Computed values

PBEsol predicts that CuCaOSe (Pmmm) (fixed CaCuOS cell) has a density of states within about 0.2 eV of the Fermi level of 0.253 states/eV per atom and a mean Fermi velocity of 6.044 10⁵ m/s. r²SCAN predicts that V2CuLiO4 (Imma) has a largest spin moment on one atom of 2.170 μB. PBE+U gives Ga6Ir7Gd4 (Im-3m) a net magnetic moment of 1.67 μB per atom. PBE predicts that In3AlO6 (R3) (remark: doubtful) has a hole mass (harmonic mean over directions) of 1.706 m_e. PET-OMAD-S (machine-learned potential) predicts that BaCuF4 (Cmc21) (-1% uniaxial strain along [001]) has a volume of 14.0 Å³ per atom. In experiments on unstrained BaCuF4 (Cmc21), the volume is 14.46 Å³/atom (diffraction). RPBE predicts that TaPb2BiO6 (Fm-3m) has a mean electron effective mass of 0.35 electron masses. rev-vdW-DF2 gives MoWSnSe6 (P3m1) a formation energy of -0.26 eV per atom. RPBE+U gives calcite-type ScBO3 (R-3c) a hole mass (harmonic mean over directions) of 1.676 m_e. PBE gives TlO4F (F-43m) a volume of 16.8 Å³ per atom. PBE predicts that Ru3Sr2BaO9 (Cmmm) has a volume of 12.7 Å³ per atom. PBEsol predicts that TiZrPb2O6 (P4/mmm) (fixed Ba2ZrTiO6 cell) (remark: without LO-TO splitting) has a highest zone-center phonon frequency of 750 cm⁻¹. PBEsol predicts that trigonal BaSi2 (P-3m1) has a formation energy of -0.42 eV per atom. Measurements on BaSi2 (Pnma) find a formation enthalpy of -0.529 eV/atom (298 K). PBE gives NbP (I41md) (-3% equibiaxial strain in (001)) a strain normal to the (001) plane of 3.082 %. WC predicts that Ga2InAlO6 (P-3m1) (remark: doubtful) has a hole mass (harmonic mean over directions) of 1.827 m_e. PBEsol predicts that AlGa2As3 (I-4m2) (fixed Ga2AlP3 cell) has a mean distance to the nearest neighbour of 2.359 Å and a mean distance from the As site to its 4 nearest neighbours of 2.360 Å. r2SCAN+D3(BJ) gives 2H-WSSe (-1% equibiaxial strain in (0001)) an energy relative to the unstrained cell of 3.472 meV/atom and a mean in-plane stress, positive in tension of -2.862 GPa.